DFT results

Q: What does HSE06 give for monoclinic CrLiO2 (space group C2/m)?
A: The net spin moment is 0.00 μ_B/atom.

Q: What does HISS give for cubic HgAgCr4Se8 (space group F-43m) (up-up-down-down spin configuration)?
A: The net spin moment is 0.00 μ_B/atom.

Task: estimate the BLYP result for Co4CuIn3 (space group P3m1).
Answer: net spin moment 0.69 μ_B/atom

Task: estimate the PBEsol+SOC result for tetragonal AuFe2WN (space group P4/mmm) (remark: not the ground state).
Answer: net spin moment 0.94 μ_B/atom

Task: estimate the vdW-DF2 result for rhombohedral ZnPdCo2Sc4 (space group R-3m) (ferromagnetic (10-10) planes stacked antiferromagnetically).
Answer: net spin moment 0.00 μ_B/atom

Task: estimate the r2SCAN result for monoclinic VMgF6 (space group C2/m).
Answer: net spin moment 0.12 μ_B/atom

Task: estimate the PBEsol+U result for rhombohedral AlCr2LuO6 (space group R3) (at the lattice parameters of ScCr2AlO6).
Answer: net spin moment 0.60 μ_B/atom

Task: estimate the MS-PBEl result for orthorhombic PdPtNi4Mn2 (space group Pmmm).
Answer: net spin moment 1.36 μ_B/atom

Q: What does r2SCAN give for monoclinic MnCu2SiSSe3 (space group Cm)?
A: The net spin moment is 0.62 μ_B/atom.

As measured, PuSi (Pnma) has a saturation moment per atom of 0.165 μB (saturation magnetisation).
Q: What does HISS give for cubic PuSi (space group F-43m) (remark: not the ground state)?
A: The net spin moment is 2.01 μ_B/atom.

Q: What does r2SCAN give for hexagonal Mo3Ni2O8 (space group P63mc) ((0001) plane strained biaxially by +2%, remaining dimensions unchanged) (remark: doubtful: this method may have relaxed the cell to another structure than the given one)?
A: The net spin moment is 0.31 μ_B/atom.

Task: estimate the PBEsol result for rhombohedral Ni2PdCo5 (space group R3m) (pressure: 15 GPa).
Answer: net spin moment 1.20 μ_B/atom